Simulation summary

Crystal; Space group; Method; Bulk modulus B0 [GPa]; experiment
α-chromium tetrafluoride; -; r²SCAN+U+rVV10; 36; -
orthorhombic YFe2SiC; Cmcm; r²SCAN; 143; -
orthorhombic Zr3O; Cmmm; r²SCAN; 134; -
vanadium dioxide(M2); C2/m; r²SCAN+U; 215; VO2 (C2/m): bulk modulus = 129.1 GPa (nanostructure, X-ray diffraction in a diamond anvil cell)
hexagonal Co3Pd3GeSi2; P-62m; r²SCAN; 174; -
NiCr2O4; I41/amd; r²SCAN+U; 192; bulk modulus = 183 GPa (powder, 300 K, synchrotron XRD in helium-loaded diamond-anvil cell)
triclinic CuHgF7; P-1; r²SCAN; 20; -
orthorhombic MnCo2Ga4; Cmmm; r²SCAN; 118; -
tetragonal Fe3Co4Al; P4/mbm; r²SCAN; 204; -
tetragonal iron(II) oxide; I41/acd; r²SCAN+U; 102; FeO (wüstite, Fm-3m): bulk modulus = 150 GPa (298 K, DAC XRD compression)
tetragonal MnPd; P4/mmm; r²SCAN; 129; -
tetragonal yttrium metaborate; I-42d; r²SCAN+rVV10; 169; -
Mn6Fe; I4/mmm; r²SCAN; 82; -
anti-CdCl2-type cesium oxide; -; r²SCAN; 9; -
orthorhombic magnesium metagermanate; C2221; r²SCAN; 67; MgGeO3 (ilmenite, R-3): bulk modulus = 195 GPa (powder, isothermal, diamond anvil cell XRD)
LiCr2Re2F15; P6322; r²SCAN+U; 29; -
Hf6GaSb; Pm-3; r²SCAN; 118; -
Ag10W3O14; P2; r²SCAN; 80; -
orthorhombic tungsten dioxide; Pbcn; r²SCAN+U; 254; -
orthorhombic barium disilicide; Pnma; r²SCAN; 34; bulk modulus = 27.9 GPa
Sr2LaTaO6; Pc; r²SCAN; 126; -
tetragonal CuFe2O2F4; P42nm; r²SCAN+U; 142; -
hexagonal ordered In0.25Ga0.75N; P63mc; r²SCAN; 180; -
MgVMo3N6; P-31m; r²SCAN; 247; -